First-principles data

Compound	Symmetry	Case	experimental value	Method	Remark	Result
AgTaS₃	Cmcm	-	volume 18.39 Å³/atom (diffraction)	PBEsol	-	volume 17.9 Å³ per atom
InBSb₂	P4̄m2	under uniaxial strain of -1% in the [100] direction	-	r2SCAN	-	unit cell dimension c 12.30 angstrom; crystallographic density D_x 5.962 g/cm3; ⟨d_NN⟩ 2.517 angstrom; shortest B nearest-neighbour distance 2.373 angstrom; first-shell B bond distance (max.) 2.393 angstrom; average transverse strain 0.267 %
GaAl₂P₃	I4̄m2	-2% biaxial strain parallel to (001)	-	DD-r2SCANH	-	calculated lowest direct bandgap 2.854 eV
NaSiH	P21/m	-	-	OFR2	-	formation energy per atom -0.09 eV/atom
InAl₅N₄P₂	R3	-	-	PET-OMat-S (machine-learned potential)	-	frequency of the lowest Γ-point optical mode (negative values denote imaginary frequencies) 119.4 1/cm
Ag₂Si	P4/nmm	-	-	PBEsol	-	volume 16.8 Å³ per atom
HgZn₄SSe₄	R3m	-	-	MACE-MPA-0 (machine-learned potential)	-	c44 18.56 GPa; VRH Poisson's ratio 0.318; polycrystalline P-wave velocity 3.886 km/s; transverse wave speed c_T in a polycrystalline solid 2.007 km/s; Debye temperature from elastic constants 230.9 K
Mg₃PBr₃	Pm3̄m	-	-	HSE06	-	B_0 51 GPa
CaLuSe₂	R3̄m	-	-	PBEsol	-	formation energy per atom -1.84 eV/atom
CsRb2TlCl4	I4/mmm	-	-	DSH+SOC	-	calculated E_g 5.91 eV
Ca₂ZrMnO₆	Fm3̄m	-	-	SCAN	not the ground state	total magnetic moment per atom 0.30 μB per atom
CdBe₂Zn₂Se₅	R3m	-	-	r2SCAN	-	calculated E_g 1.96 eV